DFT results

* Sb2SeTe2 (space group Pnma), neutral Se interstitial, 40-atom cell: HSE06 (remark: doubtful) calculated widest gap near the Fermi level 0.663 eV, calculated gap between filled and empty levels 0.663 eV; vs measured: undoped Sb2SeTe2 (alloy, R-3m): band gap = 0.24 eV (300 K, infrared transmission)
* Mg2AuIn (space group P4/mmm), Cu substituting for Mg, 1 in 16: optB88-vdW (remark: doubtful: it includes the strain energy of another functional's geometry) substitution energy 0.94 eV
* VRh8, (100)-cut slab, approx. thickness: 8 Å, orientation: {110} (parent cubic basis): r²SCAN work function 4.41 eV
* CdGa2O4 (space group Ama2): HSE06 calculated widest gap near the Fermi level 2.756 eV, calculated gap between filled and empty levels 2.756 eV; vs measured: CdGa2O4 (Fd-3m): band gap = 3.5 eV (powder, diffuse reflectance)
* CoTi2Ge2(100) surface (space group P4/mbm), 12.1-Å-thick slab: r²SCAN density of states within about 0.2 eV of the Fermi level 0.539 states/eV per atom
* AlSCl, neutral Cl-on-S antisite defect (Cl_S) in a sheet, 36-atom simulation cell: r²SCAN (remark: doubtful) work function 4.00 eV
* BaMgS2(001) surface (space group Pnma), 13.8-Å-thick slab: HISS (remark: doubtful: it includes the strain energy of another functional's geometry) surface energy 0.64 J/m²
* TaNb3Co6Cu2 (space group Cm), neutral Cu-on-Nb antisite defect (Cu_Nb) (next to 10 Co, 2 Cu, 3 Nb and 1 Ta), relative to the pure elements, supercell of 36 atoms: PBEsol formation energy 0.39 eV
* Rb2VF2Br4 (space group I4/mmm), (100) surface, 11.2 Å film: HSE06 magnetic moment 0.11 μB per atom
* Zn2Al3 (space group P-3m1): PET-OMAD-S (machine-learned potential) (remark: without LO-TO splitting) highest zone-center phonon 269 cm⁻¹
* CaNi2Ga(10-10) surface (space group P6_3/mmc), 7.1-Å-thick slab: HISS work function 3.29 eV
* Co8Sn (space group I4/mmm): PBEsol density of states within about 0.2 eV of the Fermi level 0.990 states/eV per atom, spin polarisation near the Fermi level -55.79 %, shear modulus (Hill average) 92.51 GPa, Young's modulus (Hill average) 241.3 GPa, elastic constant C11 327.6 GPa, elastic constant C12 126.7 GPa
* NiAgF2(11-20) surface (space group R-3m), 7.3-Å-thick slab: r²SCAN mean distance to the nearest neighbour 2.128 Å, distance between the film's outermost nuclei 6.093 Å, shortest distance between two atoms 1.869 Å
* SrMg6Ga2 (space group P4/mmm): r²SCAN density of states within about 0.4 eV of the Fermi level 0.362 states/eV per atom
* ilmenite CdSnO3 (space group R-3), Gd substituting for Cd, 1 in 8: r²SCAN (remark: doubtful) net spin moment of the cell 7 μB, largest spin moment on one atom 6.841 μB
* NiTa2S6, neutral missing S atom (V_S) (next to 1 Ni) in a sheet, 27-atom simulation cell: r²SCAN (remark: doubtful) net spin moment of the cell 1.782 μB
* IrCoNi2Al4 (space group I4mm), neutral missing Al atom (V_Al) (site 1 of 2), relative to the pure elements, supercell of 32 atoms: r²SCAN formation energy 2.68 eV
* Mg2SiO4 (space group P-3m1), substitutional C on the O site (C_O) (site 1 of 2), substitution level 1/24: PBEsol net spin moment of the cell 2 μB, largest spin moment on one atom 0.914 μB
* Ir3Al4(0001) surface (space group R-3m), 6.7-Å-thick slab: mBEEF (remark: doubtful) work function 4.62 eV
* Bi5SbTe4S5 (space group Cm): MACE-MPA-0+D3(BJ) (machine-learned potential) bulk modulus 34 GPa
* Ta7Ir6(10-11) surface (space group R-3m), 4.5-Å-thick slab: HSE03 calculated band gap 0.00 eV
* LaSe2 (space group P2_1/c): r²SCAN formation energy -2.02 eV per atom
* In8As3Sb5 (space group R3m), neutral missing In atom (V_In) (site 6 of 8), 48-atom simulation cell: HSE06 (remark: doubtful: the moment doesn't fit the electron count, so bands are partly filled on this k-mesh) calculated gap between filled and empty levels 0.000 eV, net spin moment of the cell 1.993 μB, largest spin moment on one atom 0.101 μB
* Mo2CrS2Se4 (space group P3m1), substitutional Sb on the Se site (Sb_Se) (site 2 of 4), substitution level 1/16: LDA calculated gap between filled and empty levels 0.000 eV
* 3R-WS2, freestanding sheet, 2L: r²SCAN+rVV10 (remark: doubtful) electron affinity 4.04 eV
* Ti5Mo (space group Cmmm): PBEsol density of states within about 0.4 eV of the Fermi level 1.438 states/eV per atom
* KZrSe2F (space group P21/m), S substituting for Se (5-fold site), 1 in 16: LDA (remark: doubtful: it includes the strain energy of another functional's geometry) substitution energy -0.58 eV
* In3GaAlSb5 (space group Imm2), (100) surface, 9.0 Å film: PBEsol surface energy 0.48 J/m²
* ZrTa2MoS8 (space group Pmm2): rVV10 (remark: doubtful: two programs disagree under rVV10) magnetic moment 0.08 μB per atom
* MgGa8 (space group I4/mmm): HSE06 calculated band gap 0.00 eV
* ScZr2Co(100) surface (space group Pnma), 9.2-Å-thick slab: r²SCAN mean distance to the nearest neighbour 2.483 Å, distance between the film's outermost nuclei 8.107 Å, shortest distance between two atoms 2.372 Å
* Cs2MgI4 (space group I4/mmm), (100) surface, 11.6 Å film: PBEsol+D3 calculated smallest direct gap 2.871 eV